Computed values

According to SevenNet-0 (machine-learned potential), rhombohedral Rb<sub>2</sub>SeCl<sub>3</sub>I<sub>3</sub> [#160] (remark: doubtful: it relaxed to a cell whose proportions differ from the given one's by over 8%; without LO-TO splitting) has a top zone-centre optical mode of 234 cm^-1.
According to GGA-PBEsol, tetragonal NbZrC<sub>2</sub> [#129] (remark: doubtful) has a mean density of states in a window of roughly ±0.2 eV centred on E<sub>F</sub> of 0.335 states/eV per atom.
According to GGA-PBEsol, hexagonal CuO [#186] (P = 2.5 GPa) (remark: doubtful) has an enthalpy with the P63/mmc phase taken as zero of -128.3 meV atom⁻¹.
According to DFT-LDA, monoclinic Te<sub>3</sub>Cl<sub>2</sub> [#14] (remark: doubtful) has an orientationally averaged effective hole mass (harmonic average) of 1.817 m_0.
At the r²SCAN level, orthorhombic ordered TiGe<sub>0.5</sub>Si<sub>1.5</sub> [#21] (under +1.8% shear between [010] and [001]) shows a mean density of states in a window of roughly ±0.4 eV centred on E<sub>F</sub> of 0.340 states/eV per atom, a strain energy of 1.241 meV atom⁻¹ and a σ<sub>shear</sub> of 1.510 GPa.
At the revPBE level, BaSrHf2O6 [R3m] shows a calculated bandgap energy of 3.8 eV.
According to GGA-PBEsol, In2Al2PSb3 [P3m1] (on the lattice of In2Ga2PSb3) has a nearest-neighbor distance averaged over all atoms of 2.594 Å and a mean Al-site bond distance (CN = 4) of 2.625 Å.
At the DFT-LDA level, hcp Ru shows a volume per atom of 13 Å³ per atom. Measurements on it find a volume of 13.57 Å³/atom (diffraction).
According to optB88-vdW, monoclinic NbWS<sub>3</sub>Te [#6] ((001)-plane biaxial strain: +0.5%) (remark: doubtful) has a mean density of states in a window of roughly ±0.4 eV centred on E<sub>F</sub> of 0.485 states/eV per atom.
At the r²SCAN level, trigonal Pb<sub>2</sub>SbBr [#156] ((0001)-plane biaxial strain: +1.5%) (remark: doubtful) shows an orientationally averaged effective hole mass (harmonic average) of 0.908 m_0.
At the MACE-MPA-0 (machine-learned potential) level, Suzuki-type Li6MgCl8 [Fm-3m] shows a lowest zone-centre optic mode frequency (negative when imaginary) of 96.40 cm^-1.
According to SevenNet-0 (machine-learned potential), hexagonal Ge<sub>3</sub>As<sub>4</sub> [#173] has a formation energy from the elements of 0.1 eV atom⁻¹.
According to r²SCAN, hexagonal Zr<sub>10</sub>Al<sub>3</sub>As<sub>3</sub> [#189] (in the Zr<sub>10</sub>Al<sub>3</sub>Sb<sub>3</sub> lattice) has a calculated bandgap energy of 0.0 eV.
At the GGA-PBEsol level, vacancy-ordered double perovskite Cs2PtCl6 [Fm-3m] (-0.75% biaxial strain in the (001) plane) shows a volume per atom of 29 Å³ per atom. Measurements on unstrained Cs2PtCl6 (Fm-3m) find a volume of 29.35 Å³/atom (diffraction).
According to r²SCAN, orthorhombic ordered Sc<sub>0.8</sub>In<sub>0.2</sub>N [#71] ((001)-plane biaxial strain: -1.5%) has a longest N bond length in the first coordination shell of 2.324 Å and a strain perpendicular to the (001) plane of 0.813 %.
According to GGA-PBE, monoclinic ordered Ge<sub>0.5</sub>Sn<sub>2.5</sub>N<sub>4</sub> [#6] has a calculated bandgap energy of 0.2 eV.
According to GGA-PBEsol, trigonal Sr<sub>3</sub>ZrTi<sub>2</sub>O<sub>9</sub> [#164] (+1.5% equibiaxial strain in (11-20), other strain components zero) (remark: doubtful) has an orientationally averaged effective hole mass (harmonic average) of 1.200 m_0.
At the PBE+D3(BJ) level, Ti2VS4Se2 [P3m1] (-1% biaxial strain in the (0001) plane) shows a net magnetic moment μ of 0.1 μ_B/atom.
At the MACE-MPA-0 (machine-learned potential) level, tetragonal MnRuPtNi<sub>9</sub> [#99] shows a shear modulus (VRH average) of 94.23 GPa, a VRH Young's modulus of 245.0 GPa, an elastic modulus C<sub>11</sub> of 289.3 GPa, an elastic modulus C<sub>12</sub> of 164.5 GPa, an elastic modulus C<sub>13</sub> of 162.6 GPa and an elastic modulus C<sub>33</sub> of 279.0 GPa.
At the r2SCAN+rVV10 level, monoclinic CoPt<sub>2</sub>NiSi<sub>4</sub> [#6] shows a mean density of states in a window of roughly ±0.2 eV centred on E<sub>F</sub> of 0.280 states/eV per atom.
According to GGA-PBE, orthorhombic LaGaO<sub>3</sub> [#74] (under uniaxial strain of +0.75% in the [001] direction) has a volume per atom of 12 Å³ per atom. Experiment gives unstrained LaGaO3 (Pnma) a volume of 11.74 Å³/atom (diffraction).
At the PBE+U level, orthorhombic Mn<sub>2</sub>BiSb<sub>2</sub>O<sub>7</sub> [#36] shows a lattice constant a of 20.58 Å, a unit-cell edge length b of 5.737 Å and a lattice parameter c of 5.626 Å.
According to GGA-PBE, trigonal ordered Mg<sub>0.5</sub>Zn<sub>0.5</sub>O [#156] (under uniaxial strain of -2.25% in the [11-20] direction) has a volume per atom of 12 Å³ per atom.
At the PET-OMAD-S (machine-learned potential) level, tetragonal ordered AlAs<sub>0.5</sub>Sb<sub>0.5</sub> [#123] (P = 4 GPa) (remark: without LO-TO splitting) shows a top zone-centre optical mode of 293 cm^-1.